We ran PET-OMAD-S (machine-learned potential) on Al2LaBaGe2 (P-3m1, No. 164) and found that its average volume per atom is 25.2 Å³/atom.

We ran DFT-PBEsol on Bi substituting for Si in Ag2ZnSiTe4 (I-4) (1 in 5) (remark: doubtful) and found that its net spin magnetization integrated over the cell is 0.320 μB and its maximum spin magnetic moment on a single atom is 0.026 μB.

We ran DFT (LDA) on a substitutional Cr impurity at the Nb site (Cr(Nb)) in NbTaC2 (P-6m2, No. 187) (1 out of 8) and found that its near-Fermi-level density of states (DOS, window half-width ≈ 0.4 eV) is 0.446 states/eV per atom, its spin polarization ratio near the Fermi energy is 4.13 % and its maximum spin magnetic moment on a single atom is 0.985 μB.

When Ti5Mn4Cu (P4/mmm) is calculated with DFT-r2SCAN (remark: doubtful), the near-Fermi-level density of states (DOS, window half-width ≈ 0.2 eV) is 0.922 states/eV per atom, the spin polarization ratio near the Fermi energy is -47.54 % and the maximum spin magnetic moment on a single atom is 2.357 μB.

When a substitutional Se impurity at the Te site (Se(Te)) in InLa5Te4 (I4/m, No. 87) (1 out of 16) is calculated with DFT-PBEsol, the substitution energy E_sub is -0.66 eV.

When the SnPd7Ge2(100) surface (I4/mmm, No. 139) (6.0 Å slab) is calculated with DFT-PBEsol, the WF is 4.64 eV.

When Sn5Co2Lu4 (C2/m, No. 12) is calculated with DFT-PBEsol, the near-Fermi-level density of states (DOS, window half-width ≈ 0.4 eV) is 0.601 states/eV per atom.

When a substitutional Li impurity at the Pt site (Li(Pt)) in a sheet of PtTeSe4 (x_Li = 25%) is calculated with DFT-HSE06, the calculated max. energy gap near EF is 1.074 eV and the calculated E_gap (HOMO-LUMO) is 0.000 eV.

We ran mBEEF on Li substituting for Si in Ba3SiO5 (I4/mcm) (1 in 4) and found that its calculated max. energy gap near EF is 3.248 eV and its calculated E_gap (HOMO-LUMO) is 0.000 eV.

When CdCuCsSe2 (Cmme, No. 67) is calculated with DFT-HSE06, the modulus of rigidity (Hill average) is 6.97 GPa, the Hill-averaged Young's modulus is 18.43 GPa, the Hill-averaged Poisson ratio is 0.322, the vL (polycrystal) is 2.299 km s⁻¹, the transverse elastic wave velocity in the polycrystal is 1.179 km s⁻¹ and the Debye temperature from elastic constants is 125.3 K.

We ran DFT-r2SCAN on the (100) surface of HfNb3CN2 (Imm2) (11.0 Å film) and found that its average nearest-neighbor distance is 2.139 Å, its height difference between the highest and lowest nuclei in the film is 9.166 Å and its smallest interatomic separation is 2.068 Å.

We ran r2SCAN+D3(BJ) on a neutral Te antisite on the Pt site (Te(Pt)) (site 5 of 5) in PtSeTe (P3m1, No. 156) (supercell size: 45 atoms, reference: pure elements) and found that its formation enthalpy is 1.77 eV.

When the Cu4Hf3Si2(10-10) surface (P-62m, No. 189) (10.8 Å slab) is calculated with r2SCAN+SOC, the WF is 3.51 eV.

We ran PET-OMAD-S (machine-learned potential) on SnPdRh2 (I4/mmm, No. 139) and found that its C44 is 102.3 GPa, its Hill-averaged Poisson ratio is 0.357, its vL (polycrystal) is 4.875 km s⁻¹, its transverse elastic wave velocity in the polycrystal is 2.297 km s⁻¹ and its Debye temperature from elastic constants is 311.2 K.

When a substitutional Ge impurity at the Si site (Ge(Si)) (9-fold site) in Rh6BaSi4 (P-6m2, No. 187) (1 out of 12) is calculated with r2SCAN+SOC, the near-Fermi-level density of states (DOS, window half-width ≈ 0.4 eV) is 0.347 states/eV per atom.

Experiment gives PdMn (P4/mmm) a volume of 14.84 Å³/atom (diffraction). We ran DFT-PBEsol on PdMn (P4/mmm, No. 123) (remark: not the ground state) and found that its average volume per atom is 14.4 Å³/atom.

When Y6P2As3Sb (C2/m, No. 12) is calculated with DFT-r2SCAN, the average volume per atom is 25.0 Å³/atom.

When a two-dimensional (2D) nanosheet of ZnSnS2 (P63mc, No. 186) (1L nanosheet) is calculated with r2SCAN+rVV10, the cleaving energy is 0.64 J m-2.

We ran DFT-r2SCAN on a neutral Sc vacancy defect (Vac(Sc)) in Au4Sc (C2/m, No. 12) (30 atoms per supercell) and found that its average nearest-neighbor outward relaxation at the defect site is -0.033 Å and its largest displacement of a host atom is 0.059 Å.

We ran r2SCAN+rVV10 on MoWVGe6 (Fmm2, No. 42) and found that its near-Fermi-level density of states (DOS, window half-width ≈ 0.2 eV) is 0.367 states/eV per atom.

When a substitutional Y impurity at the Ba site (Y(Ba)) (11-fold site) in InBa2Te4 (P21/m, No. 11) (1 out of 8) is calculated with DFT-r2SCAN, the a-axis lattice constant is 8.205 Å, the b is 7.038 Å, the c is 9.746 Å, the average distance from the impurity site to the 11 nearest atoms is 3.570 Å and the per-atom volume change ΔV/V0 is -1.088 %.

We ran r2SCAN+rVV10 on Sn6Te4S5 (P1, No. 1) and found that its near-Fermi-level density of states (DOS, window half-width ≈ 0.4 eV) is 0.373 states/eV per atom and its Sn2Te3–Sn2S3 mixing energy (R-3m endmembers as reference) is 29.62 meV per atom.

When the Pt2ScY(110) surface (Fm-3m, No. 225) (7.1 Å slab) is calculated with DFT-HSE06, the near-Fermi-level density of states (DOS, window half-width ≈ 0.2 eV) is 0.549 states/eV per atom.

We ran DFT-r2SCAN on a neutral O interstitial in CuSO4 (P-42c) (24-atom cell, from the pure elements) (remark: doubtful: it includes the strain energy of another functional's geometry) and found that its formation enthalpy is 0.63 eV.